DFT (PBEsol) run on hexagonal O3W (P6/mmm, no. 191), under 6 GPa finished: mean atomic volume = 15 A^3/atom [experiment: O3W (P6/mmm) at ambient pressure: volume 14.99 Å³/atom (diffraction)]